YScTl2S4 in P2/m was studied in PBEsol, where its atomic volume equals 24 Å3/atom. Within HSE12s+SOC, TiIr in P4/mmm is found to have a density of states N(E) averaged over approximately E_F ± 0.2 eV of 0.594 states/eV per atom and a mean Fermi velocity ⟨v_F⟩ of 5.489 10⁵ m/s. Sr2NiTeO6 in I4/m was studied in r2SCAN (remark: not the ground state), where its atomic volume equals 12 Å3/atom. When Sr2NiTeO6 (C2/m) is measured, the volume is 12.33 Å³/atom (diffraction). Within PBEsol, Cd2AsCl in R3m is found to have a formation enthalpy of -0.3 eV atom⁻¹. Within MACE-MPA-0 (machine-learned potential), Ni2Co3Ge in P-3m1 is found to have a formation enthalpy of 0.0 eV atom⁻¹. zircon lutetium vanadate (-1% [110] uniaxial strain) was studied in HLE16, where its calculated minimum vertical band gap equals 2.848 eV. As measured, unstrained LuVO4 (I41/amd) has a band gap of 3.8 eV (single crystal). Within PBEsol+DMFT, CoPd2Zn in P4mm is found to have a maximum dynamically screened moment of a d shell in the paramagnetic state of 1.524 μ_B, a highest instantaneous on-site magnetic moment of the d electrons of 1.795 μ_B and a m*/m_band of 6.500. Within r²SCAN+rVV10, Ba2ZnS3 in Pnma is found to have a calculated energy gap of 2.3 eV. When it is measured, the band gap is 3.18 eV (powder, optical absorption spectrum). Ni3AgSn2Sb in Cm (under biaxial strain of +3% in the (100) plane) was studied in r2SCAN, where its maximum distance from Ni to its first-shell neighbors equals 2.836 Å and its strain along the (100) plane normal equals -3.502 %. W4Cr9 in R-3m (-2.4% biaxial strain parallel to (0001), zero out-of-plane strain) was studied in HSE06, where its density of states N(E) averaged over approximately E_F ± 0.4 eV equals 0.672 states/eV per atom, its E_strain equals 35.24 meV per atom and its mean in-plane stress (negative in compression) equals -19.90 GPa. Within LAK, Sn2C5Si in Pmm2 is found to have a density of states N(E) averaged over approximately E_F ± 0.2 eV of 0.214 states/eV per atom. Within r2SCAN, SnPd2Cu in P4/mmm is found to have a mass density of 10.69 g cm⁻³, an average nearest-neighbor distance ⟨d_NN⟩ of 2.768 Å, a cell parameter a of 4.011 Å, a lattice constant c of 3.816 Å and an average distance from the Sn site to its 12 nearest neighbors of 2.791 Å. When SnPd2Cu (cabriite, Pmmm) is measured, the density is 11.1 g/cm³ (directly measured, natural mineral). TaMoNiGa5 in Pmm2 was studied in mBEEF, where its density of states N(E) averaged over approximately E_F ± 0.2 eV equals 0.469 states/eV per atom. Within HSE06, Zr2Nb2C3 in C2/m is found to have a calculated energy gap of 0.0 eV. PbSiOSe2 in P212121 was studied in r2SCAN, where its calculated energy gap equals 2.0 eV. WSi in P213 (+3% uniaxial strain along [111]) was studied in PBEsol, where its calculated energy gap equals 0.0 eV.